At the PBEsol+SOC level, 1T-VS2 in P-3m1 (+3.38% shear strain between [11-20] and [0001]) shows a magnetic moment per atom of 0.18 μB/atom.

According to GGA-PBEsol, tetragonal MgAg2Sn intermetallic in P4/mmm has a DOS near E_F (about ±0.2 eV) of 0.313 states/eV per atom, a VRH shear modulus G of 23.39 GPa, a Young's modulus (Voigt–Reuss–Hill average) of 63.94 GPa, a C11 of 115.1 GPa, a C12 of 55.16 GPa and a C13 of 67.35 GPa.

At the HSE level, cubic Hf3TiZn4 intermetallic in Im-3m shows an enthalpy of formation of -0.17 eV atom⁻¹.

According to PET-OMAD-S (machine-learned potential), ScGaAl2N4 in Cmmm (+1.5% uniaxial strain along [100]) has a cell volume per atom of 9.4 A^3/atom.

According to r²SCAN, tetragonal dilithium peroxide in P42/mnm (under uniaxial strain of -0.8% in the [100] direction) has a cell volume per atom of 9.6 A^3/atom. In experiments on unstrained LiO (P63/mmc), the volume is 8.37 Å³/atom (diffraction).

At the PET-OMAD-S (machine-learned potential) level, orthorhombic Li2CaGeSe2S2 in Fmm2 shows a compression modulus of 36 GPa.

At the r²SCAN+D3(BJ) level, trigonal Mo3SnS7Te in P3m1 (under uniaxial strain of +1% in the [1-100] direction) shows a unit-cell parameter a of 3.340 angstrom, a unit-cell parameter c of 24.93 angstrom, a ρ of 5.264 g/cc, a mean NN distance of 2.477 angstrom, a shortest Te nearest-neighbour distance of 2.702 angstrom and a largest Te–ligand distance in the first coordination shell of 2.710 angstrom.

At the r²SCAN+D3(BJ) level, ZrTaS4 in Cm shows a ρ of 5.311 g/cc, a mean NN distance of 2.484 angstrom, a unit-cell parameter a of 12.40 angstrom, a lattice constant b of 3.417 angstrom, a unit-cell parameter c of 5.989 angstrom and a ∠(a, c) of the conventional cell of 99.44 degrees.

At the BEEF-vdW level, orthorhombic Ru3RhAl4 intermetallic in Cmmm shows a theoretical bandgap of 0.00 eV.

At the GGA-PBEsol level, InGaSb2P4 in Amm2 shows a DOS near E_F (about ±0.4 eV) of 0.316 states/eV per atom and a maximum zone-centre vibrational frequency of the computational cell of 269.2 cm^-1.

At the r²SCAN level, orthorhombic zirconium monogermanide in Cmcm ((001) in-plane biaxial strain of -1.5%) (remark: without LO-TO splitting) shows a maximum zone-center phonon frequency (no LO-TO splitting) of 255 cm^-1.

At the GGA-PBEsol level, tetragonal In2Al2P3As in P-4m2 (under uniaxial strain of -1.5% in the [110] direction) shows a theoretical bandgap of 1.05 eV.

At the MACE-MPA-0 (machine-learned potential) level, trigonal Pb2SeTe in P-3m1 shows a cell volume per atom of 40.9 A^3/atom.

At the r²SCAN level, tetragonal ZrVSb (zirconium vanadium antimonide) in I4/mmm shows a DOS near E_F (about ±0.2 eV) of 0.567 states/eV per atom.

At the GGA-PBEsol level, tetragonal MgFeNi2C (magnesium iron nickel carbide) in P4/mmm (under uniaxial strain of -1.5% in the [100] direction) shows a magnetic moment per atom of 0.02 μB/atom.

At the PET-OMAD-S (machine-learned potential) level, Sc3Ru2Al in P4/mmm shows a compression modulus of 114 GPa.

At the r²SCAN+D4 level, CsCaCO3F in P-6m2 (on the lattice of CsSrCO3F) shows a theoretical bandgap of 4.76 eV.

At the PET-OMAD-S (machine-learned potential) level, orthorhombic TaAu intermetallic in Pmmn shows a cell volume per atom of 17.2 A^3/atom.

According to PET-OMAD-S (machine-learned potential), tetragonal MgLi2SnSe4 (magnesium lithium tin selenide) in I-4 has an enthalpy of formation of -0.92 eV atom⁻¹.

At the HSEsol level, monoclinic HfNb2TaC4 (hafnium niobium tantalum carbide) in P2/m shows a cell volume per atom of 11.2 A^3/atom.

At the GGA-PBEsol level, monoclinic Rb2CaThTe4 (rubidium calcium thorium telluride) in P2/m shows a v_t (polycrystal) of 1.686 km s⁻¹ and a Debye characteristic temperature from elastic data of 166.1 K.

According to r²SCAN, orthorhombic K4Na2Li2TeSe3 in Fmm2 has an ε(0) of 9.7.

At the HSE level, tetragonal bismuth oxytelluride in I4/mmm ((001) in-plane biaxial strain of -1.6%) shows a lowest Γ-point phonon frequency excluding acoustic modes (imaginary reported as negative) of 40.82 cm^-1.

According to r²SCAN+rVV10, Ba2AuN in R3m has a CBM effective mass of 0.44 m0.

According to HSE, orthorhombic V2MoO8 (vanadium molybdenum oxide) in Cmm2 (under uniaxial strain of +1% in the [001] direction) (remark: doubtful: it relaxed to a cell whose proportions differ from the given one's by over 8%) has a theoretical bandgap of 2.68 eV.

According to HSE, monoclinic Ge4C in C2/m has a DOS near E_F (about ±0.2 eV) of 0.025 states/eV per atom.

According to MACE-MPA-0 (machine-learned potential), orthorhombic Sc2Co2Al intermetallic in Immm (remark: without LO-TO splitting) has a maximum zone-center phonon frequency (no LO-TO splitting) of 332 cm^-1.

At the r²SCAN level, tetragonal Ru2Al3 intermetallic in I4/mmm ((110) in-plane biaxial strain of -3%) (remark: without LO-TO splitting) shows a maximum zone-center phonon frequency (no LO-TO splitting) of 454 cm^-1.

According to PET-OMAD-S (machine-learned potential), tetragonal MgHgSi2P4 in I-4 has a compression modulus of 79 GPa.

At the r²SCAN level, tetragonal Y4Ga2N (yttrium gallium nitride) in I4/mmm shows a phonon-limited basal-plane resistivity at 300 K of 69.98 μΩ·cm, a phonon-limited resistivity along the c axis at 300 K of 111.1 μΩ·cm, an electron-phonon coupling constant λ of 0.324 and a 300 K electron mean free path of 4.671 nm.

At the r²SCAN level, cubic VFe3 intermetallic in Pm-3m (remark: doubtful) shows a unit-cell parameter a of 3.632 angstrom, a ρ of 7.571 g/cc, a mean NN distance of 2.568 angstrom, a shortest V nearest-neighbour distance of 2.568 angstrom and a largest V–ligand distance in the first coordination shell of 2.568 angstrom.

At the rVV10 level, monoclinic WSeTe in C2/m ((100) in-plane biaxial strain of -2%) (remark: without LO-TO splitting) shows a maximum zone-center phonon frequency (no LO-TO splitting) of 278 cm^-1.